Calculated properties

- AlBP2 (space group R3m), -1.5% biaxial strain in the (11-20) plane: PBEsol bulk modulus 118 GPa
- intermetallic LaCd (space group R-3m): TPSS near-Fermi-level density of states (DOS, window half-width ≈ 0.4 eV) 1.099 states/eV per atom
- titanium molybdenum nitride (TiMoN) (space group I41md): PBEsol minimum optical phonon frequency ω_min at the Γ point (imaginary modes negative) 111.2 cm-1, ρab (phonon-limited, 300 K) 78.41 uOhm cm, phonon-induced electrical resistivity in the c direction at 300 K 167.1 uOhm cm, electron-phonon mass enhancement parameter λ 0.949, electronic mean free path ℓ at 300 K 1.593 nm
- C1 N2 Nb1 Zr2 (space group P-3m1), at the lattice parameters of Zr2VCN2: r2SCAN ρ × λ parallel to the c axis 11.66 10⁻¹⁶ Ω m²
- gamma-TiAl, biaxial ε∥ = -1.5%, (001) plane: PBEsol bulk resistivity × MFP, basal plane 7.719 10⁻¹⁶ Ω m², ρ × λ parallel to the c axis 9.691 10⁻¹⁶ Ω m², average in-plane stress (tensile positive) -2.489 GPa
- AuCu3-type ScGa3: PBEsol cell volume per atom 16.6 Å³/atom; vs experiment: volume = 17.17 Å³/atom (diffraction)
- B2 N1 P1 (space group P-4m2), uniaxial [001] strain of -0.5%: GFN1-xTB (tight binding) cell volume per atom 8.8 Å³/atom
- beta-NaN3, 5 GPa: PBE0@PBE calculated Eg (direct) 6.404 eV
- Ta2RhAl5 (space group P4/mmm): PBEsol ρ 8.037 g/cm3, average nearest-neighbor distance ⟨dNN⟩ 2.717 Å, length of lattice vector a 3.843 Å, unit cell dimension c 8.391 Å, average of the 12 shortest interatomic distances from the Ta site 2.802 Å
- tantalum tungsten nitride (TaWN) (space group P3m1): PBE near-Fermi-level density of states (DOS, window half-width ≈ 0.2 eV) 0.572 states/eV per atom, Fermi velocity averaged over the Fermi surface 6.334 10⁵ m/s
- AgIn (space group P-6m2): PBE near-Fermi-level density of states (DOS, window half-width ≈ 0.2 eV) 0.267 states/eV per atom, Fermi velocity averaged over the Fermi surface 11.69 10⁵ m/s, free-carrier plasma energy averaged over all directions 7.505 eV, bare in-plane plasma frequency ωp,ab 7.552 eV, free-carrier plasma energy in the c direction 7.411 eV, bulk resistivity × MFP, directional mean 11.30 10⁻¹⁶ Ω m²
- rutile GeO2 (space group P42/mnm), biaxial ε∥ = -2.4%, (001) plane: CHGNet 0.3.0 (machine-learned potential) minimum optical phonon frequency ω_min at the Γ point (imaginary modes negative) 80.10 cm-1